Computed values

DFT-PBEsol gives SrPbTi2O6 in Pmm2 (remark: doubtful) a hole effective mass (harmonic mean over directions) of 1.429 m_0.
DFT-PBE predicts that SnMoSe4 in P-3m1 (remark: doubtful: it includes the strain energy of another functional's geometry) has a ΔE_f of -0.23 eV atom⁻¹.
SevenNet-0 (machine-learned potential) predicts that kesterite Cu2ZnSnSe4 in I-4 (-1.5% equibiaxial strain in (001)) has a strain-induced change in total energy of 1.601 meV atom⁻¹ and an average in-plane stress (σ_xx + σ_yy)/2 (tensile > 0) of -0.719 GPa.
DFT-PBE predicts that ordered Hf0.25Ti0.75Si2 in C222 has a maximum distance from Si to its first-shell neighbors of 3.314 Å.
DFT-PBE gives a sheet of ZnO a valence band maximum below the vacuum level of 4.28 eV.
DFT-PBE predicts that ordered NiGe0.25Si0.75 in Pm (under biaxial strain of +3% in the (001) plane, other dimensions fixed) has a density of states N(E) averaged over approximately E_F ± 0.2 eV of 0.287 states/eV per atom, a strain-induced change in total energy of 24.61 meV atom⁻¹ and an average in-plane stress (σ_xx + σ_yy)/2 (tensile > 0) of 9.656 GPa.
PET-OMat-S (machine-learned potential) gives Sn2Bi2Se5 in Cm a ΔE_f of -0.38 eV atom⁻¹.
When HgSe (F-43m) is measured, the volume is 27.98 Å³/atom (diffraction). DFT-PBE gives tiemannite (HgSe) a mean atomic volume of 30.7 Å3/atom.
SevenNet-0 (machine-learned potential) gives R8 Si in R-3 (+0.5% biaxial strain in the (0001) plane) a strain-induced change in total energy of -18.25 meV atom⁻¹ and an average in-plane stress (σ_xx + σ_yy)/2 (tensile > 0) of 1.510 GPa.
DFT-PBEsol gives Mo2Cu in Fm-3m a density of states N(E) averaged over approximately E_F ± 0.2 eV of 0.909 states/eV per atom and a ⟨v_F⟩ of 4.537 10⁵ m/s.
In experiments on PdFe3 (Pm-3m), the volume is 13.91 Å³/atom (diffraction). MACE-MPA-0 (machine-learned potential) predicts that PdFe3 in R-3m has a mean atomic volume of 13.2 Å3/atom.
MS2 predicts that a sheet of GeBiSbTe4 (remark: doubtful) has a valence band maximum below the vacuum level of 4.80 eV.
PET-OMat-S (machine-learned potential) gives ordered Ta0.75Nb0.25N in Cm a mean atomic volume of 10.8 Å3/atom.
DFT-PBEsol predicts that ordered Zr0.75Hf0.25O2 in P-4m2 (+0.75% equibiaxial strain in (001)) has a strain-induced change in total energy of 1.987 meV atom⁻¹ and an average in-plane stress (σ_xx + σ_yy)/2 (tensile > 0) of 4.245 GPa.
LDA (VWN) predicts that VMoN2 in Pmm2 has a density of states N(E) averaged over approximately E_F ± 0.2 eV of 0.472 states/eV per atom and a ⟨v_F⟩ of 3.918 10⁵ m/s.
HSE06@PBE predicts that In2Al2P3As in Pmm2 has a computed direct gap E_g,dir of 2.086 eV.